Calculated properties

W2NbCN2 (Cm), Cm order with 67% unlike pairs | TPSS | density of states N(E) averaged over approximately EF ± 0.4 eV: 0.377 states/eV per atom
tetragonal PbTiO3 | r2SCAN (remark: doubtful) | CBM effective mass: 0.94 m_0
In2Ga3P4As (Imm2, orthorhombic) | GFN1-xTB (tight binding) | frequency of the lowest Γ-point optical mode (negative values denote imaginary frequencies): 49.22 1/cm
monoclinic LiBO2, -1.5% uniaxial deformation along [001] | PBEsol | CBM effective mass: 0.62 m_0
calcite-type FeCO3, (0001)-plane biaxial strain: +0.8% | PBEsol | net magnetic moment μ: 0.80 μB per atom
SiO2 (Ima2) | MACE-MPA-0 (machine-learned potential) | volume per atom: 18.6 A^3/atom; vs lab value: SiO2 (P3221): volume 12.55 Å³/atom (diffraction)
MnGa4 (Im-3m) | SCAN | net magnetic moment μ: 0.00 μB per atom
Na2Si2O5 (Ccc2, orthorhombic), (001)-plane biaxial strain: +0.5% | PBE | computed bandgap: 4.33 eV
La3NbO7 (Cmcm), +1.2% uniaxial strain along [100] | r2SCAN | longest center-to-vertex distance in the O coordination polyhedron: 2.440 angstrom | average lateral strain: -0.475 %
Pb2P2O7 (P21/c, monoclinic), (001)-plane biaxial strain: +1.5% | PBE | volume per atom: 17.4 A^3/atom; vs lab value: unstrained Pb2P2O7 (P-1): volume 13.86 Å³/atom (diffraction)
SrPbZrTiO6 (Pmm2, orthorhombic), +1.5% uniaxial deformation along [001] | PET-MAD-S 1.6 (machine-learned potential) | energy difference ΔE with respect to the unstrained lattice: 1.009 meV per atom | uniaxial stress σ (positive in tension): 1.458 GPa
alpha-quartz GeO2 (P3221, trigonal), (0001)-plane biaxial strain: -1.2% | PBE | frequency of the lowest Γ-point optical mode (negative values denote imaginary frequencies): 116.7 1/cm | one-third of the trace of the high-frequency dielectric tensor: 3.157 | static refractive index n(0) averaged over directions: 1.777 | double refraction (ne − no): 0.039; vs lab value: unstrained GeO2 (P42/mnm): electronic permittivity 4.1 (in the basal plane); unstrained GeO2 (hexagonal, P3121): size of the birefringence 0.04; unstrained GeO2 (quartz, P3121): refractive index 1.735
HfZrO4 (P-4m2), +0.75% biaxial strain in the (001) plane | HSE06@PBE | computed bandgap: 6.19 eV
In3AlAs4 (R3m, rhombohedral), +1.5% biaxial strain parallel to (0001), zero out-of-plane strain | r²SCAN+D4 | computed bandgap: 0.17 eV
GaBN2 (P-62m, hexagonal) | r²SCAN+rVV10 | CBM effective mass: 0.40 m_0
ZrMoCS (P63mc, hexagonal), P3m1 ordered phase, 100% dissimilar pairs | PBE | density of states N(E) averaged over approximately EF ± 0.4 eV: 0.494 states/eV per atom